Computed values

formula  space group  case  measured  theory  volume per atom [A^3/atom]
Cd2Hg2S3Se  Amm2  -  -  r²SCAN  26.5
NaLiSO4  I-4  -  NaLiSO4 (P31c): volume 11.83 Å³/atom (296 K, diffraction)  HSE  13.7
rock-salt YSe  Fm-3m  -  volume 23.76 Å³/atom (diffraction)  LDA  22.4
ordered Sr0.5Ca0.5O2  C2  -  -  LDA  13.1
Na2LiInBr6  R3  -  -  PET-MAD-S 1.6 (machine-learned potential)  29.4
InSiTe3  P-31m  -  -  HSE06+D3  31.4
Ag2MgSiTe4  I-42m  -  -  SevenNet-l3i5 (machine-learned potential)  32.2
Ba2Se3  Cmc21  -  -  r2SCAN+D4  33.0
TaW  Cmme  -  -  PET-OMAD-S (machine-learned potential)  16.6
Rb5AuI4  I4/mmm  +1.5% biaxial strain in the (001) plane  -  AM05  51.7
K2AuBrCl3  Amm2  -  -  MACE-MPA-0 (machine-learned potential)  33.0
HfZrCo4  F-43m  -  -  TM  13.1